First-principles data

orthorhombic ordered In₀.₅Ga₀.₅N in Pmc2₁, uniaxial strain ∥ [001]: -1.5% by HSE06@PBE -> calculated electronic band gap 1.5 eV [experiment: In0.5Ga0.5N (alloy, wurtzite, P63mc): band gap 1.75 eV (film, 295 K, optical absorption)]
CuPt-ordered Ga₀.₅Al₀.₅As, +1.5% [0001] uniaxial strain, lateral dimensions fixed by PBEsol -> mh* (harmonic average over directions) 0.127 m_0, strain energy 2.193 meV/atom, uniaxial stress (+ tensile, − compressive) 2.052 GPa
monoclinic PbSi₅Ge₆ in C2 by PBE -> calculated electronic band gap 0.4 eV
cubic Cr₃Pb in Pm-3n by PBEsol (remark: doubtful; without LO-TO splitting) -> highest Γ-point phonon frequency 266 cm^-1
orthorhombic HfZr₂TiN₄ in F222 by LDA (remark: doubtful: it includes the strain energy of another functional's geometry) -> energy relative to the ordered I4/mmm structure -4.202 meV/atom
MgZn4O5 in Cm, -0.5% biaxial strain in the (100) plane by r2SCAN -> length of lattice vector a 10.70 Å, lattice constant b 3.215 Å, c-axis length 7.853 Å, crystallographic density Dx 5.149 g cm⁻³, ⟨dNN⟩ 1.965 Å, shortest Mg nearest-neighbour distance 1.955 Å
orthorhombic CsMnVF₆ in Imma by PBE+U -> length of lattice vector a 7.617 Å, lattice constant b 7.705 Å, c-axis length 10.78 Å
orthorhombic Pb₃CdSeTe₃ in Amm2, applied [010]–[100] shear of +3.6% by GLLB-SC -> calculated electronic band gap 0.8 eV
monoclinic Ru₃NiGeSi₃ in Pm by optB88-vdW -> electronic density of states near the Fermi level (within about 0.2 eV) 0.435 states/eV per atom
TaRuRhCo in Pmmm, at 2.5 GPa by WC -> electronic density of states near the Fermi level (within about 0.2 eV) 0.936 states/eV per atom, mean Fermi velocity ⟨vF⟩ 3.744 10⁵ m/s
rhombohedral RuCo in R-3m by r2SCAN (remark: not the ground state; doubtful: it includes the strain energy of another functional's geometry) -> relative energy vs. the Pm polymorph 23.62 meV/atom
rock-salt potassium chloride in Fm-3m by PBE -> calculated minimum direct energy gap 5.195 eV [experiment: band gap 8.5 eV (NaCl structure, approximate value)]
tausonite (STO), uniaxial strain ∥ [110]: +1.6% by PBE -> mean atomic volume 12 Å3/atom [experiment: unstrained SrTiO3 (Pm-3m): volume 11.91 Å³/atom (diffraction)]
cubic LaLi₂In in Fm-3m, at p = 1 GPa by PBE -> mean atomic volume 22 Å3/atom
CuIn2Sn2 in C2/c by PBEsol (remark: doubtful: the k-mesh, or the interpolation on it, may be too coarse) -> electronic density of states near the Fermi level (within about 0.2 eV) 0.347 states/eV per atom
RhIrNiAl in R3m by PBE -> electronic density of states near the Fermi level (within about 0.2 eV) 1.340 states/eV per atom
orthorhombic MnFePt in Fmm2, at the lattice parameters of MnFeNi by RPBE -> magnetization M 0.0 μB/atom
body-centered cubic silver by PBE -> electronic density of states near the Fermi level (within about 0.2 eV) 0.268 states/eV per atom, mean Fermi velocity ⟨vF⟩ 14.15 10⁵ m/s
rhombohedral antimony sulfide in R-3m by PET-MAD-S 1.6+D3(BJ) (machine-learned potential) -> wavenumber of the lowest-lying optical phonon at the Brillouin zone centre (negative if imaginary) 51.23 cm^-1
cubic TaIr₃ in Pm-3m, at the lattice parameters of FeIr₃ by r²SCAN+rVV10 -> electronic density of states near the Fermi level (within about 0.2 eV) 0.279 states/eV per atom, mean Fermi velocity ⟨vF⟩ 7.317 10⁵ m/s, isotropic shear modulus μ (Hill approximation) 291.3 GPa, Young's modulus (Voigt–Reuss–Hill average) 730.1 GPa, c11 774.7 GPa, c12 351.9 GPa
monoclinic Ga₂AlSbAs₂ in Pm by r²SCAN+rVV10 -> mean atomic volume 25 Å3/atom
Hf₂Zr₂Se₃S₅, two-dimensional crystal by PBE -> length of lattice vector a 7.420 Å, lattice constant b 12.84 Å, ⟨dNN⟩ 2.588 Å, thickness between the outermost atoms 3.258 Å, shortest Hf nearest-neighbour distance 2.547 Å, longest Hf–neighbour distance in the first coordination sphere 2.695 Å
monoclinic ordered W₀.₅Mo₀.₅S₂ in Pm by PBE+D3(BJ) -> average of the 8 shortest interatomic distances from the Mo site 2.520 Å
rhombohedral nickel phosphorus triselenide in R3, (0001)-plane biaxial strain: +0.75% by TASK -> calculated minimum direct energy gap 1.357 eV [experiment: unstrained NiPSe3 (C2/m): optical gap 1.2 eV]
tungsten ditelluride, two-dimensional crystal, uniaxial ΔL/L0 = +4% along the in-plane direction orthogonal to a shortest lattice vector by MACE-MPA-0 (machine-learned potential) -> strain energy 15.62 meV/atom, σ2D (uniaxial, tensile positive) 3.371 N/m
orthorhombic PZT 50/50 in Pmm2 by SevenNet-0 (machine-learned potential) (remark: without LO-TO splitting) -> highest Γ-point phonon frequency 714 cm^-1
Mg3GeZn2O6 in P3m1 by MACE-MPA-0 (machine-learned potential) -> mean atomic volume 13 Å3/atom
Sn3GeO8 in Pmmm, -0.5% biaxial strain in the (001) plane by LDA -> mh* (harmonic average over directions) 1.531 m_0
rhombohedral CsKH₆SnO₆ in R3 by SevenNet-0 (machine-learned potential) -> mean atomic volume 12 Å3/atom
rhombohedral CoAl₅ in R-3c by PET-OMat-S (machine-learned potential) -> compression modulus 117 GPa
tetragonal Ba₂SnPbO₆ in P4/mmm, at p = 8 GPa by BLYP -> electronic density of states near the Fermi level (within about 0.2 eV) 0.097 states/eV per atom
cubic magnesium metastannate in Pm-3m by PBE -> E_form -1.5 eV atom⁻¹